Calculated properties

We ran PET-MAD (a learned potential that was trained on r²SCAN), at its own relaxed structure and not DFT's on Nb5Si3 (pentaniobium trisilicide) [I4/mcm] and found that its heat of formation is -0.74 eV/atom. Measurements on it find a formation enthalpy of -116 kcal/mol (298 K).
We ran PBE+D3 on YCl3 (yttrium chloride) [C2/m] and found that its average volume per atom is 30.2 Å3/atom. Experiment gives it a volume of 31.05 Å³/atom (diffraction).